First-principles data

GGA-PBEsol gives RbP$_3$ [I4/mcm] a highest zone-centre vibration of the computed cell of 783.9 cm⁻¹.

HSE06 hybrid DFT gives ScGaAlN$_3$ [P3m1] (+0.75% equibiaxial strain in (0001)) a calculated smallest direct gap of 3.340 eV.

HSEsol gives Zr$_2$S [P6$_3$/mmc] (uniaxial ε_[0001] = +1.5%, ε$_⊥$ = 0) a density of states within about 0.2 eV of the Fermi level of 0.331 states/eV per atom, an energy relative to the unstrained cell of 3.985 meV/atom and a uniaxial stress, positive in tension of 4.278 GPa.

GGA-PBEsol gives Rb$_2$PdAgF$_6$ [Fm$\bar{3}$m] (remark: doubtful: a missing or small moment may come from starting with too little spin, or none) a density of states within about 0.2 eV of the Fermi level of 0.373 states/eV per atom.

MACE-MPA-0 (machine-learned potential) predicts that Sr2IrCu [R3m] has a volume of 32.0 Å³ per atom.

When unstrained HgS (P3221) is measured, the band gap is 2.0 eV. DD-r2SCANH gives cinnabar (HgS) (uniaxially strained by -0.75% along [0001]) a calculated band gap of 2.35 eV.

r2SCAN+D3(BJ) gives AlS [P63/mmc] (at 6 GPa) (remark: without LO-TO splitting) a top optical phonon of 539 cm⁻¹.

PBEsol+DMFT gives NiSe2 [P-3m1] a largest lasting moment of a d shell in the paramagnet of 0.074 μB, a largest instantaneous moment of a d shell of 1.083 μB and a mass enhancement of the quasiparticles of 1.151.

r2SCAN meta-GGA predicts that Hf$_2$TaN$_2$ [R3m] has a resistivity at 300 K of 61.1 μΩ cm.

optPBE-vdW gives Zr2Te [P63/mmc] (on the lattice of Zr2Se) (remark: without LO-TO splitting) a top optical phonon of 281 cm⁻¹.

PET-OMat-S (machine-learned potential) predicts that Pt$_4$Cu [I4/mmm] has a lowest optical phonon at the zone centre (negative if imaginary) of 55.58 cm⁻¹.

DFT-LDA predicts that C1 Fe1 Mg1 Ni2 [P4/mmm] has a volume of 10.3 Å³ per atom.

r2SCAN meta-GGA predicts that Y$_2$ScN$_2$ [Cm] has a volume of 17.0 Å³ per atom.

MACE-MPA-0 (machine-learned potential) predicts that ZnO [P63mc] has a volume of 12.4 Å³ per atom.

MACE-MPA-0 (machine-learned potential) gives LiIn$_3$Mn$_4$Sn$_4$ [I4mm] an energy of formation of 0.05 eV per atom.

GGA-PBEsol predicts that chalcopyrite CuAlSe$_2$ (remark: doubtful) has a lattice thermal conductivity along the c axis at 300 K of 6.506 W/(m K).